Calculated properties

With HSE06+D3(BJ), we obtain for C₂₂H₂₄Se₄ (P1̄) a volume of 10 Å³/atom. Measurements on Bi2WO6 (Pca21) find a volume of 13.53 Å³/atom (296 K, diffraction). Calculations on Bi₂WO₆ (Aea2) with PBEsol yield a volume of 14 Å³/atom. With OFR2, we obtain for Ti2Cr2C3 (C2/m) a volume of 10 Å³/atom. Calculations on MnFeGe (Pmmn) with MACE-MPA-0 (machine-learned potential) yield a volume of 13 Å³/atom. Calculations on ReW₃S₄Se₄ (Imm2) with rVV10 yield a volume of 20 Å³/atom. Calculations on Sr₄ZnCdSi₄O₂S₁₂ (P4̄) with r²SCAN yield a volume of 23 Å³/atom. Calculations on CuSiS₂Se (C2/m) (+2.4% (001) biaxial strain) with r2SCAN+rVV10 yield a volume of 21 Å³/atom. With PET-MAD-S 1.6+D3(BJ) (machine-learned potential), we obtain for SrTiV₂O₈ (P3̄m1) (relaxed from P3̄m1) a volume of 14 Å³/atom. With PET-MAD-S 1.6 (machine-learned potential), we obtain for Cu4HgSn (C2/m) a volume of 15 Å³/atom. Calculations on Ta₃Sc₂S₆ (R32) with PET-MAD-S 1.6 (machine-learned potential) yield a volume of 18 Å³/atom. Calculations on MoMnCu₆ (P6̄m2) with HSE06 (remark: not the ground state) yield a volume of 13 Å³/atom. In the lab, unstrained KErO2 (R-3m) shows a volume of 15.78 Å³/atom (diffraction). With PBEsol, we obtain for KErO2 (R-3m) (+0.8% uniaxial strain along [0001]) (remark: doubtful: the cells may be in different spin or electronic states, so their differences needn't come from the stated change) a volume of 16 Å³/atom. Calculations on TlSnGaF₆ (P3) with LDA yield a volume of 14 Å³/atom. Calculations on LaYRh₂In₄ (C2/m) (pressurized to 3 GPa) with optPBE-vdW yield a volume of 22 Å³/atom. Experimentally, unstrained MgMoO4 (C2/m) has a volume of 13.23 Å³/atom (293 K, diffraction). Calculations on beta-MgMoO4 (C2/m) (-1.5% biaxial strain in the (001) plane) with PET-OMAD-S (machine-learned potential) yield a volume of 13 Å³/atom. Calculations on In2TeSe (P3m1) (P3m1 order with 17% unlike pairs) with PET-MAD-S 1.6+D3(BJ) (machine-learned potential) yield a volume of 32 Å³/atom. With HSE06, we obtain for TiP (Fm-3m) a volume of 15 Å³/atom. As measured, Zn3P2 (P42/nmc) at ambient pressure has a volume of 18.59 Å³/atom (diffraction). Calculations on tetragonal Zn₃P₂ (pressurized to 15 GPa) with r²SCAN yield a volume of 16 Å³/atom. With PBEsol, we obtain for FeCuC₅N₆O (I4mm) a volume of 19 Å³/atom. With PBEsol, we obtain for V₅Pd (C2/m) (-2.25% (001) biaxial strain) a volume of 13 Å³/atom. Calculations on Si3Ge6C (R3m) (+2% uniaxial strain along [0001]) with PBEsol yield a volume of 20 Å³/atom. Calculations on Y₄AlSb₅ (I4/m) with MACE-MPA-0 (machine-learned potential) yield a volume of 29 Å³/atom. With r²SCAN, we obtain for Ti₃Ta₂N₄ (C2/m) (pressurized to 4 GPa) a volume of 11 Å³/atom. With PET-OMAD-S (machine-learned potential), we obtain for NbZrInAl (P4mm) a volume of 19 Å³/atom. Calculations on CdNb₂O₆ (C2/m) (-2.4% (001) biaxial strain) with PET-OMAD-S (machine-learned potential) yield a volume of 13 Å³/atom. With r²SCAN, we obtain for Mo5Ni2 (C2/m) (at 6 GPa) a volume of 14 Å³/atom. Calculations on CuTi₂Te₄ (C2/m) with N12 yield a volume of 22 Å³/atom. With HSE06, we obtain for BaAg₂GeS₃Se (P2₁) a volume of 25 Å³/atom. With PBEsol, we obtain for AgPbSeF (P4/nmm) a volume of 20 Å³/atom. As measured, C12H4I4O2S4 (P-1) has a volume of 17.76 Å³/atom (300 K, diffraction). Calculations on C₁₂H₄I₄O₂S₄ (P1̄) with r2SCAN+D3(BJ)-ATM yield a volume of 17 Å³/atom. Calculations on Ag₈Pb (I4/mmm) with HSE06 yield a volume of 19 Å³/atom. When NiFe (P4/mmm) is measured, the volume is 11.49 Å³/atom (diffraction). With PBEsol, we obtain for L10 NiFe (P4/mmm) (remark: not the ground state) a volume of 11 Å³/atom.